Calculated properties

compound  space group  system  method  theoretical band-gap energy [eV]  experiment
ordered MgS0.125Se0.875  #156  -  GW (G0W0@PBEsol)  4.06  -
Nb5B6  Cmmm  +1.5% uniaxial strain along [010], other dimensions held  mBEEF  0.00  -
W2Si3C5  Imm2  -1.5% uniaxial strain along [010]  DFT-LDA  0.00  -
Ga3AlP2SbAs  P1  at 1 GPa  HSE06 hybrid DFT  1.07  -
Nb2 Pb1 Sn3  #43  -  r²SCAN+rVV10  0.00  -
ordered Mg0.5Cd0.5S0.75Se0.25  #166  -  revPBE0  2.03  -
ordered Mg0.2Hg0.2Zn0.6Te  #44  -  WC  1.04  -
BaCdAsF  P4/nmm  -0.75% uniaxial strain along [001]  DD-RSH-CAM  1.87  -
Cl10 H6 Pb4 Si4  #2  1.5 GPa  HSE06+D3(BJ)  2.64  -
Rb2 S4 Sn2 Sr1  #12  (001)-plane biaxial strain: +1%  DFT (PBEsol)  0.84  -
Mg4Se2I3Br  Cm  -  r²SCAN+D3(BJ)-ATM  3.15  -
Ga2 Ge1 O5  #58  -  HSE06 hybrid DFT  4.41  -
lutetium nickelate  #62  +2.25% [010]/[100] shear strain  r2SCAN meta-GGA  0.00  -
Li2TaBiO6  R3  -  HSE06 hybrid DFT  3.00  -
In2 Mn1 O6 Sn1  #146  +3% (10-10) biaxial strain, out-of-plane dimension fixed  DFT (PBEsol)  0.00  -
ilmenite-type calcium metastannate  -  (0001)-plane biaxial strain: -4.5%  TPSSh  4.73  unstrained CaSnO3 (R-3): band gap = 4.4 eV (powder, optical absorption)